First-principles data

Calculations on N3 Ti2 Zr1 (#139) (ε_[100] = -1.5%, uniaxial) with DFT (PBE) yield a mean density of states in a window of roughly ±0.2 eV centred on EF of 0.369 states/eV per atom.
Calculations on Cl2 P2 Ti1 W1 (#187) with DFT (PBEsol) yield a mean density of states in a window of roughly ±0.2 eV centred on EF of 0.776 states/eV per atom.
With PW91, we obtain for ordered Hf0.5Ti0.5N (#187) a mean density of states in a window of roughly ±0.2 eV centred on EF of 0.271 states/eV per atom.
Calculations on CoNiIn2 (P4/mmm) (-2.4% biaxial strain in the (001) plane, other dimensions held) with DFT (PBEsol) yield a mean density of states in a window of roughly ±0.2 eV centred on EF of 0.545 states/eV per atom, a mean magnitude of the group velocity on the Fermi surface of 4.675 10⁵ m/s, an electron spin polarization in an energy window around EF of -4.41 %, a maximum local spin moment of 0.581 μB, an energy relative to the unstrained structure of 16.73 meV/atom and a half-trace of the in-plane stress tensor (compression negative) of -7.824 GPa.
With PW91, we obtain for ordered Ta0.5Nb0.5N (#44) a mean density of states in a window of roughly ±0.2 eV centred on EF of 0.066 states/eV per atom.
With WC, we obtain for orthorhombic nickel monosilicide (#62) (remark: doubtful: the k-mesh, or the interpolation on it, may be too coarse) a mean density of states in a window of roughly ±0.2 eV centred on EF of 0.264 states/eV per atom.
With DFT-LDA, we obtain for fcc cobalt a mean density of states in a window of roughly ±0.2 eV centred on EF of 1.233 states/eV per atom, a mean magnitude of the group velocity on the Fermi surface of 3.518 10⁵ m/s, an electron spin polarization in an energy window around EF of -72.08 % and a maximum local spin moment of 1.616 μB. When Co (cubic close-packed (fcc), nanocrystalline, Fm-3m) is measured, the ordered moment is 1.8 μB (film, 21.6 nm, for Co, 300 K, SQUID magnetometry).
With LAK, we obtain for Pt1 Ta1 Te4 (#10) a mean density of states in a window of roughly ±0.2 eV centred on EF of 0.544 states/eV per atom.
With DFT (PBEsol), we obtain for Cu3 Ni3 Sn2 (#25) ([010], [001] shear strain component = +4.5%) a mean density of states in a window of roughly ±0.2 eV centred on EF of 0.545 states/eV per atom.
Calculations on B2 Ir3 Zr1 (#191) with DFT (PBE) yield a mean density of states in a window of roughly ±0.2 eV centred on EF of 0.381 states/eV per atom.
With r2SCAN meta-GGA, we obtain for ordered TiSi0.5Ge0.5 (#12) ((001) biaxial strain, ε = +2.4%) a mean density of states in a window of roughly ±0.2 eV centred on EF of 0.518 states/eV per atom and a half-trace of the in-plane stress tensor (compression negative) of 3.776 GPa.
With DFT-LDA, we obtain for ordered PtGe0.25Si0.75 (#6) ((100) biaxial strain, ε = -1.2%) a mean density of states in a window of roughly ±0.2 eV centred on EF of 0.247 states/eV per atom.
With r2SCAN meta-GGA, we obtain for C4 Hf1 Ta2 W1 (#160) a mean density of states in a window of roughly ±0.2 eV centred on EF of 0.295 states/eV per atom.
Calculations on CoNiGeSi (P21) (+3.6% uniaxial strain along [010]) with DFT (PBEsol) yield a mean density of states in a window of roughly ±0.2 eV centred on EF of 0.499 states/eV per atom.
With DFT (PBEsol), we obtain for C1 N4 Nb3 Ti2 (#71) ((010)-plane biaxial strain: +2.4%, cell clamped out of plane) a mean density of states in a window of roughly ±0.2 eV centred on EF of 0.437 states/eV per atom and a half-trace of the in-plane stress tensor (compression negative) of 15.80 GPa.
Calculations on YbGeP2 (P3m1) with DFT (PBEsol) (remark: doubtful) yield a mean density of states in a window of roughly ±0.2 eV centred on EF of 0.388 states/eV per atom and a mean magnitude of the group velocity on the Fermi surface of 3.067 10⁵ m/s.